Calculated properties

rutile HfO₂ by PBE → bulk modulus 213 GPa; vs experiment: HfO2 (PbCl2 type, Pnma): bulk modulus 340 GPa
NiAs-type MoN (P63/mmc) by PET-MAD-S 1.6 (machine-learned potential) → bulk modulus 302 GPa; vs experiment: MoN (P63mc): bulk modulus 360 GPa (polycrystal, ultrasonic velocities)
Ga₃NP₂ (P3m1, trigonal) by PBEsol → bulk modulus 99 GPa
ScInO₃ (R3c, rhombohedral) by PBEsol → bulk modulus 175 GPa
ZnHgSeTe (R3m) by PBE → bulk modulus 41 GPa
Ni₂MgSn (Fm3̄m, cubic) by MACE-MPA-0 (machine-learned potential) → bulk modulus 117 GPa
HfWN₂ (P6̄m2, hexagonal) by PET-OMAD-S (machine-learned potential) → bulk modulus 291 GPa
K₂ZrWO₆ (P4/mmm, tetragonal) by PET-OMat-S (machine-learned potential) → bulk modulus 146 GPa